Be₅NbO₆ (C2/m, monoclinic); r²SCAN; mean distance from the Be site to its 6 nearest neighbours 1.953 Å
Mg3CdZr4Zn4 (I4mm); HSEsol; volume 19.1 Å³ per atom
NbRuSi (P-6m2), +3% biaxial strain in the (10-10) plane; r²SCAN; lowest optical phonon at the zone centre (negative if imaginary) 114.6 cm⁻¹
CaLa2Mg (P4/mmm), on the lattice of CaLa2Zn; mBEEF; density of states within about 0.2 eV of the Fermi level 0.786 states/eV per atom; mean Fermi velocity 2.626 10⁵ m/s
BeS₂Zn (I4̄2d, tetragonal); PBEsol; static dielectric constant 8.4
Br₆Ca₂Pb (C2/m, monoclinic), +2.4% biaxial strain parallel to (001), zero out-of-plane strain; r2SCAN+rVV10; calculated smallest direct gap 3.824 eV
CdHfO₃ (Cmcm, orthorhombic), in the unit cell of CaHfO₃; r²SCAN (remark: without LO-TO splitting); highest zone-center phonon frequency 694 cm⁻¹
Ca₂CoO₃ (P3̄m1, trigonal); PBEsol; volume 11.8 Å³ per atom [expt.: Ca2CoO3 (Cm): volume = 19.71 Å³/atom (diffraction)]
MgS₂Se₂Zn₃ (Fmm2, orthorhombic), in the unit cell of MgCd₃S₂Se₂; r²SCAN; lowest optical phonon at the zone centre (negative if imaginary) 73.36 cm⁻¹
N₂TaZr (Pmc2₁, orthorhombic); PET-OMAD-S (machine-learned potential) (remark: without LO-TO splitting); highest zone-center phonon frequency 594 cm⁻¹
TaCo2Cu (P4/mmm); SevenNet-l3i5 (machine-learned potential); formation energy -0.17 eV per atom
Al₃InP₂Sb₂ (Cm, monoclinic); r²SCAN; mean electron effective mass 0.37 electron masses
ZrSe3 (P21/m), -1.5% biaxial strain in the (001) plane; GFN1-xTB (tight binding); lowest optical phonon at the zone centre (negative if imaginary) 35.06 cm⁻¹
ordered InAs₀.₆Sb₀.₄ (R3m, rhombohedral); rev-vdW-DF2; calculated band gap 0.00 eV [expt.: InAs0.6Sb0.4 (random alloy without CuPt ordering, F-43m): band gap = 0.12 eV (film, 13 K, photoluminescence)]
Mo₂S₅Te₃Ti₂ (P3m1, trigonal), +2.25% [11̄00] uniaxial strain; HSE12s; calculated band gap 0.00 eV
GaCl (Cmcm); HSE06+D3(BJ) (remark: doubtful: it relaxed to a cell whose proportions differ from the given one's by over 8%); volume 25.2 Å³ per atom
HfTiRu2 (Fm-3m), +1.2% biaxial strain in the (001) plane; r²SCAN (remark: without LO-TO splitting); highest zone-center phonon frequency 237 cm⁻¹
GaP (P6̄m2, hexagonal); r²SCAN; density of states within about 0.2 eV of the Fermi level 0.360 states/eV per atom; mean Fermi velocity 11.21 10⁵ m/s; energy relative to the zinc blende structure 668.1 meV/atom
LaO₃Sb (R3m, rhombohedral); CHGNet 0.3.0 (machine-learned potential); highest zone-centre vibration of the computed cell 594.5 cm⁻¹
Se₃SiTl₂ (P1̄, triclinic), biaxially strained by -0.8% in the (001) plane; PBEsol; volume 27.6 Å³ per atom
Rb4HClBr2 (P2/m), -3% uniaxial strain along [001], other dimensions held; HSE06; lowest optical phonon at the zone centre (negative if imaginary) 34.43 cm⁻¹
NPtSr₂Zn (P4/mmm, tetragonal); PET-OMat-S (machine-learned potential); highest zone-centre vibration of the computed cell 886.9 cm⁻¹
Ca2GaSi (Amm2); r²SCAN; electron-phonon coupling constant λ 0.215; electrons' mean free path at 300 K 9.888 nm
Bi₂O₂S (P3̄m1, trigonal); PBEsol; lowest optical phonon at the zone centre (negative if imaginary) 70.79 cm⁻¹